Calculated properties

Crystal	Space group	Case	Functional	Remark	Result	measured
ordered Hf<sub>0.6</sub>Zr<sub>0.4</sub>C	I4/mmm	neutral vacant Hf site (site 2 of 2), 50-atom cell	DFT-r2SCAN	-	N(E) within ~0.4 eV of E<sub>F</sub> 0.220 states/eV per atom	-
Co4Al3Ga5	P-43m	-	BEEF-vdW	-	N(E) within ~0.4 eV of E<sub>F</sub> 0.642 states/eV per atom; CoAl<sub>2</sub>–CoGa<sub>2</sub> mixing energy (Fm-3m endmembers as reference) -1.709 meV per atom	-
Sc<sub>3</sub>Co<sub>2</sub>In<sub>4</sub>	P-6	-	DFT-HSE06	-	N(E) within ~0.4 eV of E<sub>F</sub> 0.291 states/eV per atom; spin polarization P close to the Fermi level 4.92 %; largest atomic spin magnetic moment 1.345 μB	-
hexagonal Mn<sub>3</sub>Ga	-	W substituting for Ga, 1 in 6	DFT-HSE06	not the ground state; doubtful	N(E) within ~0.4 eV of E<sub>F</sub> 0.414 states/eV per atom; spin polarization P close to the Fermi level -31.95 %; total magnetic moment per cell 69.46 μB; largest atomic spin magnetic moment 4.095 μB	-
Sc<sub>2</sub>CoGa	P4/mmm	-	DFT-r2SCAN	-	N(E) within ~0.4 eV of E<sub>F</sub> 0.443 states/eV per atom; spin polarization P close to the Fermi level 22.43 %; largest atomic spin magnetic moment 1.479 μB	-
Zr<sub>2</sub>PtPdCu<sub>2</sub>In<sub>2</sub>	P-4m2	neutral antisite Zr on the Pt sublattice, 32-atom cell	DFT-HSE06	-	N(E) within ~0.4 eV of E<sub>F</sub> 0.428 states/eV per atom	-
TaRuCoPt	Pmmm	-	WC	-	N(E) within ~0.4 eV of E<sub>F</sub> 0.766 states/eV per atom	-
MnGa<sub>4</sub>	R-3m	-	DFT-HSE06	-	N(E) within ~0.4 eV of E<sub>F</sub> 0.197 states/eV per atom; largest atomic spin magnetic moment 2.626 μB	MnGa4 (Im-3m): ordered moment 0.8 μB (for Mn, at 1.5 K, by neutron powder diffraction, on a polycrystal)
tetragonal Pt<sub>3</sub>Al	P4/mbm	Ga substituting for Al, 1 in 8	r²SCAN+SOC	-	N(E) within ~0.4 eV of E<sub>F</sub> 0.521 states/eV per atom	-
RuCu3Al8	Pm-3m	-	HISS	-	N(E) within ~0.4 eV of E<sub>F</sub> 0.338 states/eV per atom	-
Co<sub>5</sub>Cu<sub>2</sub>Al<sub>7</sub>	P4/mmm	Zn substituting for Al (site 1 of 4), 7.14% Zn	BEEF-vdW	-	N(E) within ~0.4 eV of E<sub>F</sub> 0.412 states/eV per atom	-
Ba3RuN3	P63/m	neutral N interstitial, 28-atom cell	HSEsol	-	N(E) within ~0.4 eV of E<sub>F</sub> 0.538 states/eV per atom	-